GeSe2 (P63mc), -1.5% biaxial strain in the (0001) plane by rVV10 → mean atomic volume 23.2 Å³/atom
Cd4SrO5 (I4/m) by r2SCAN → mean atomic volume 13.8 Å³/atom
KInH2F4 (I422) by HSE06 → mean atomic volume 15.0 Å³/atom
TaPd2 (Cmcm), +1.6% biaxial strain in the (001) plane by PBEsol → mean atomic volume 15.7 Å³/atom; vs lab value: unstrained TaPd2 (Immm): volume 15.36 Å³/atom (diffraction)
ScAl4N5 (I-4m2) by MACE-MPA-0 (machine-learned potential) → mean atomic volume 11.4 Å³/atom
CsPbBr3 (I4/mcm), -0.8% biaxial strain in the (110) plane by MACE-MPA-0 (machine-learned potential) → mean atomic volume 41.9 Å³/atom; vs lab value: unstrained CsPbBr3 (Pnma): volume 39.83 Å³/atom (diffraction)
Ba2Sc2AsP (Imma) by r²SCAN+SOC → mean atomic volume 33.1 Å³/atom
TaMoN2 (Pmm2) by optPBE-vdW → mean atomic volume 10.7 Å³/atom
Ba2SrAu (Amm2) by PBEsol → mean atomic volume 45.0 Å³/atom
NbO (R-3m) by PBEsol → mean atomic volume 10.6 Å³/atom; vs lab value: NbO (Pm-3m): volume 12.44 Å³/atom (diffraction)
AlBP2 (R3m), at 4.5 GPa by r²SCAN-L → mean atomic volume 15.3 Å³/atom
LaCuOSe (P4/nmm) by PBEsol → mean atomic volume 17.4 Å³/atom; vs lab value: volume 18.19 Å³/atom (diffraction)
HgNi (Pm-3m) by r²SCAN+rVV10 → mean atomic volume 14.8 Å³/atom; vs lab value: HgNi (P4/mmm): volume 13.98 Å³/atom (diffraction)
Al2Tl2SSe3 (P3m1), -2% biaxial strain in the (0001) plane by WC → mean atomic volume 21.8 Å³/atom
Sn2Si5Ge (Pm) by r2SCAN → mean atomic volume 23.9 Å³/atom
Sc3N2 (R-3m) by LDA → mean atomic volume 13.6 Å³/atom